Calculations on PtNi<sub>3</sub>Si<sub>4</sub> [Pm] (+1.5% biaxial strain in the (001) plane) with PBE yield a calculated energy gap of 0.00 eV.
With PBEsol, we obtain for ZnN<sub>2</sub>O<sub>6</sub> [Pa-3] a calculated energy gap of 3.45 eV.
With HSE06@PBE, we obtain for LiGaS<sub>2</sub> [Cm] a calculated energy gap of 1.68 eV. When LiGaS2 (Pna21) is measured, the band gap is 4.15 eV.
With PW91, we obtain for MnCo<sub>2</sub> [P-3m1] a calculated energy gap of 0.00 eV.
With PBE, we obtain for LuGa<sub>2</sub>AlO<sub>6</sub> [Cm] a calculated energy gap of 2.41 eV.
Calculations on AgGaSSe [P3m1] (on the lattice of InGaSSe) with PBE+D3(BJ) yield a calculated energy gap of 0.00 eV. Measurements on AgGaSSe (alloy, I-42d) find a band gap of 2.33 eV (nanostructure, UV-vis absorption edge extrapolation).
With PBE+D3, we obtain for SrFCl [P4/nmm] (on the lattice of BaFCl) a calculated energy gap of 4.95 eV.
With r2SCAN, we obtain for Sr3Tc2O8 [R-3m] (on the lattice of Sr3Mn2O8) a calculated energy gap of 0.00 eV.
Calculations on TiO<sub>2</sub> [Fd-3m] with GLLB-SC yield a calculated energy gap of 5.64 eV. Experiment gives TiO2 (anatase, I41/amd) a band gap of 3.25 eV.
Calculations on AgCu<sub>2</sub>Ga [P4/mmm] (+3% biaxial strain in the (001) plane) with PBEsol yield a calculated energy gap of 0.00 eV.
With PBE, we obtain for Li<sub>2</sub>InGaO<sub>4</sub> [P2/m] a calculated energy gap of 2.56 eV.
Calculations on W<sub>2</sub>S<sub>3</sub>Se [P-3m1] (P-3m1 order with 5% unlike pairs) with HSE06@PBE yield a calculated energy gap of 1.26 eV.
With PBEsol, we obtain for Ge<sub>3</sub>N<sub>4</sub> [I-43d] (+1.2% uniaxial strain along [110]) a calculated energy gap of 1.77 eV.
With LDA, we obtain for La<sub>2</sub>AlInGeSi [Imm2] a calculated energy gap of 0.00 eV.
With HSE06, we obtain for ScGa3C3 [P63/mmc] a calculated energy gap of 1.10 eV.
Calculations on hexagonal Ni2AsBr [P-6m2, #187] (at p = 10 GPa) with HSE06 yield a calculated energy gap of 0.00 eV.
With HSE06@PBE, we obtain for BaSnS2 [P21/c] (+2% uniaxial strain along [010]) a calculated energy gap of 2.19 eV. As measured, unstrained BaSnS2 (monoclinic, P21/c) has a band gap of 2.4 eV.
Calculations on cubic antiperovskite Ca<sub>3</sub>GeO [Pm-3m] with MS2 yield a calculated energy gap of 0.25 eV. When Ca3GeO (Imma) is measured, the optical gap is 0.8 eV (from a Tauc plot for a direct gap, at room temperature, by diffuse reflectance, on a pressed powder).
With PBEsol, we obtain for Li<sub>3</sub>Co<sub>2</sub>VO<sub>6</sub> [C2/m] (-3% uniaxial strain along [010]) a calculated energy gap of 0.00 eV.
Calculations on TiPd<sub>6</sub>Ge<sub>3</sub>Si<sub>3</sub> [P-6m2] with r2SCAN yield a calculated energy gap of 0.00 eV.
Calculations on GaAlAs2 [P3m1] (at 0.5 GPa) with GW (G₀W₀@PBEsol) yield a calculated energy gap of 1.32 eV.
Calculations on SnHfSi<sub>2</sub>O<sub>8</sub> [Imm2] (+1.6% biaxial strain in the (001) plane) with HSE06@PBE yield a calculated energy gap of 4.75 eV.
Calculations on TiSnS<sub>4</sub> [P3m1] with GW (G₀W₀@PBE) yield a calculated energy gap of 1.29 eV.
Calculations on wurtzite CdS (-2.4% biaxial strain in the (0001) plane, other dimensions held) with HSE06@PBE yield a calculated energy gap of 2.06 eV. Measurements on unstrained CdS (P63mc) find a band gap of 2.42 eV (bulk).